With MACE-MPA-0 (machine-learned potential), we obtain for Nb6FeSb2 (space group P-62m) an elastic constant C44 of 63.96 GPa, a Poisson's ratio (Hill average) of 0.375, a longitudinal speed of sound in a polycrystal of 5.362 km/s, a transverse speed of sound in a polycrystal of 2.398 km/s and an elastic Debye temperature of 305.7 K.
With SevenNet-l3i5 (machine-learned potential), we obtain for CaAuAs (space group P63mc) an elastic constant C44 of 16.65 GPa, a Poisson's ratio (Hill average) of 0.333, a longitudinal speed of sound in a polycrystal of 3.188 km/s, a transverse speed of sound in a polycrystal of 1.595 km/s and an elastic Debye temperature of 187.7 K.
Calculations on ReIr8 (space group I4/mmm) with PET-OMat-S (machine-learned potential) yield an elastic constant C44 of 253.8 GPa, a Poisson's ratio (Hill average) of 0.241, a longitudinal speed of sound in a polycrystal of 5.286 km/s, a transverse speed of sound in a polycrystal of 3.089 km/s and an elastic Debye temperature of 417.7 K.
Calculations on CuCo₉WTa (space group R3m) with EAM (force field) yield an elastic constant C44 of 48.71 GPa, a Poisson's ratio (Hill average) of 0.388, a longitudinal speed of sound in a polycrystal of 4.719 km/s, a transverse speed of sound in a polycrystal of 2.019 km/s and an elastic Debye temperature of 296.8 K.
With SevenNet-l3i5 (machine-learned potential), we obtain for NiPd₂Ge₄ (space group R-3m) an elastic constant C44 of 29.79 GPa, a Poisson's ratio (Hill average) of 0.424, a longitudinal speed of sound in a polycrystal of 4.030 km/s, a transverse speed of sound in a polycrystal of 1.464 km/s and an elastic Debye temperature of 194.1 K.
In experiments on Ni (Fm-3m), the Poisson's ratio is 0.31 (293 K), the longitudinal speed of sound is 6.04 km/s (polycrystal, 295 K) and the transverse speed of sound is 2990 m/s (polycrystal, unmagnetized). In experiments on Ni (fcc, Fm-3m), the Debye temperature is 375 K. Calculations on Ni (space group R-3m) with PET-OMat-S (machine-learned potential) yield an elastic constant C44 of 64.27 GPa, a Poisson's ratio (Hill average) of 0.321, a longitudinal speed of sound in a polycrystal of 5.917 km/s, a transverse speed of sound in a polycrystal of 3.036 km/s and an elastic Debye temperature of 458.1 K.
Calculations on InRu₄Zr₅ (space group P4/mmm) with DFT-PBEsol yield an elastic constant C44 of 69.78 GPa, a Poisson's ratio (Hill average) of 0.315, a longitudinal speed of sound in a polycrystal of 5.260 km/s, a transverse speed of sound in a polycrystal of 2.734 km/s and an elastic Debye temperature of 348.7 K.
Calculations on TiCr6Ge6 (space group P6/mmm) with PET-OMat-S (machine-learned potential) yield an elastic constant C44 of 100.6 GPa, a Poisson's ratio (Hill average) of 0.247, a longitudinal speed of sound in a polycrystal of 6.331 km/s, a transverse speed of sound in a polycrystal of 3.667 km/s and an elastic Debye temperature of 505.3 K.
With DFT-r2SCAN, we obtain for TiMgTe₂ (space group P6₃/mmc) (lattice fixed to that of MgZrTe₂) an elastic constant C44 of 32.62 GPa, a Poisson's ratio (Hill average) of 0.241, a longitudinal speed of sound in a polycrystal of 4.156 km/s, a transverse speed of sound in a polycrystal of 2.427 km/s and an elastic Debye temperature of 272.9 K.
Calculations on SnMgCs₂Te₄ (space group I-42m) with PET-MAD-S 1.6 (machine-learned potential) yield an elastic constant C44 of 8.83 GPa, a Poisson's ratio (Hill average) of 0.260, a longitudinal speed of sound in a polycrystal of 2.515 km/s, a transverse speed of sound in a polycrystal of 1.432 km/s and an elastic Debye temperature of 138.7 K.
Calculations on Ni₂AgCu₅ (space group I4/mmm) with EAM (force field) yield an elastic constant C44 of 47.83 GPa, a Poisson's ratio (Hill average) of 0.364, a longitudinal speed of sound in a polycrystal of 4.235 km/s, a transverse speed of sound in a polycrystal of 1.955 km/s and an elastic Debye temperature of 282.7 K.
With SevenNet-l3i5 (machine-learned potential), we obtain for CoAg₂Sr₂O₂Se₂ (space group I4/mmm) an elastic constant C44 of 25.98 GPa, a Poisson's ratio (Hill average) of 0.304, a longitudinal speed of sound in a polycrystal of 3.999 km/s, a transverse speed of sound in a polycrystal of 2.123 km/s and an elastic Debye temperature of 266.3 K.